DFT results

compound & space group & system & experimental value & functional & remark & highest-frequency Γ mode without LO–TO splitting [cm-1] \\
\hline
Ge5Si & P-3m1 & -2% biaxial strain in the (0001) plane & - & GFN1-xTB (tight binding) & without LO-TO splitting & 337 \\
HfOs & Pm-3m & -1% biaxial strain in the (111) plane & - & MACE-MPA-0 (machine-learned potential) & without LO-TO splitting & 147 \\
NiCo$_2$Cu & P$\bar{6}$m2, no. 187 & - & - & PET-OMat-S (machine-learned potential) & without LO-TO splitting & 279 \\
ZrGa3 & I4/mmm & on the lattice of TaGa3 & - & PBEsol & without LO-TO splitting & 280 \\
4H-SiC & P6$_3$mc, no. 186 & [11$\bar{2}$0] axis strained uniaxially by +2% & unstrained SiC (3-layer polytype, F-43m): highest zone-centre phonon 795 cm⁻¹ (Raman) & PBEsol & without LO-TO splitting & 901 \\
Al$_2$GaInSb$_4$ & P3m1, no. 156 & (0001) plane strained biaxially by -3%, remaining dimensions unchanged & - & PBEsol & without LO-TO splitting & 335 \\
Ga$_3$PAs$_2$ & P3m1, no. 156 & +0.75% (0001) biaxial strain & - & SevenNet-0 (machine-learned potential) & without LO-TO splitting & 339 \\
NbTi$_3$N$_4$ & P4/mmm, no. 123 & - & - & GFN1-xTB (tight binding) & without LO-TO splitting & 458 \\
MoW$_2$Si$_6$ & C222, no. 21 & +1% (100) biaxial strain & - & PBEsol & without LO-TO splitting & 409 \\
GeSi$_3$O$_8$ & Cmmm, no. 65 & -1.5% (010) biaxial strain & - & rigid-ion Morse (force field) & without LO-TO splitting & 1049 \\
Y$_2$Ba$_3$O$_5$F$_2$ & I4/mmm, no. 139 & - & - & SevenNet-0 (machine-learned potential) & without LO-TO splitting & 644 \\
Pb$_2$CGe & P3m1, no. 156 & - & - & r²SCAN & without LO-TO splitting & 449 \\